| crystal | space group | system | functional | remark | result | experiment |
|---|---|---|---|---|---|---|
| stannite Cu₂GeHgS₄ | - | - | DFT-HSE06 | - | calculated max. energy gap near EF 1.178 eV; calculated E_LUMO − E_HOMO 1.178 eV | Cu2GeHgS4 (high-temperature orthorhombic, Pmn21): band gap = 1.6 eV |
| CdMg₂Te₄Zn | I-42m, No. 121 | - | B3PW91 | - | calculated max. energy gap near EF 2.672 eV; calculated E_LUMO − E_HOMO 2.672 eV | - |
| La₂MoO₆ | I4₁/acd, No. 142 | - | DFT (LDA) | - | calculated max. energy gap near EF 2.724 eV; calculated E_LUMO − E_HOMO 2.724 eV | optical gap = 3.65 eV (at an unstated temperature, by reflection spectroscopy, on a powder) |
| ordered ZnSe₀.₅Te₀.₅ | Cm, No. 8 | Bi(Te) (site 2 of 3), 1 in every 9 substituted | BLYP | - | calculated max. energy gap near EF 0.548 eV; calculated E_LUMO − E_HOMO 0.000 eV | undoped ZnSe0.5Te0.5 (alloy, F-43m): band gap = 2.12 eV |
| O₃SnZn | R32, No. 155 | Ge(Sn), 25% Ge doping | DD-r²SCANH | - | calculated max. energy gap near EF 4.222 eV; calculated E_LUMO − E_HOMO 4.222 eV | undoped O3SnZn (R-3): optical gap = 3.7 eV (at an unstated temperature, by optical absorption) |
| BeSe₂Zn | Pna2₁, No. 33 | - | MS-PBEl | - | calculated max. energy gap near EF 2.995 eV; calculated E_LUMO − E_HOMO 2.995 eV | - |
| chalcopyrite AgGaS₂ | - | Al(Ga), 1 in every 16 substituted | RS-DDH | - | calculated max. energy gap near EF 2.399 eV; calculated E_LUMO − E_HOMO 2.399 eV | undoped AgGaS2 (I-42d): band gap = 2.7 eV |
| Ba₂O₉V₃ | P2₁, No. 4 | La(Ba) (10-fold site), 1 in every 4 substituted | DFT-HSE06 | doubtful: the run may have ended in a false, metastable or unconverged electronic or spin state | calculated max. energy gap near EF 1.471 eV; calculated E_LUMO − E_HOMO 0.000 eV; maximum site-projected spin moment 1.303 Bohr magnetons | - |
| HgMg₂Te₄Zn | P-4m2, No. 115 | - | r²SCAN0 | - | calculated max. energy gap near EF 2.757 eV; calculated E_LUMO − E_HOMO 2.757 eV | - |
| CaMoN₄Sr₂ | Pmn2₁, No. 31 | Ca(Sr) (q = 0), periodic cell with 32 atoms | DFT-HSE06 | - | calculated max. energy gap near EF 3.199 eV; calculated E_LUMO − E_HOMO 3.199 eV | - |
| Ba₃O₆V | Cmc2₁, No. 36 | Cs(Ba) (7-fold site), 16.7% Cs doping | HSEsol | doubtful | calculated max. energy gap near EF 2.198 eV | - |
| BN | F-43m, No. 216 | Mn(B), 1 in every 27 substituted | DD-RSH-CAM | doubtful | calculated max. energy gap near EF 2.169 eV | undoped BN (cubic (c-BN), F-43m): band gap = 6.35 eV |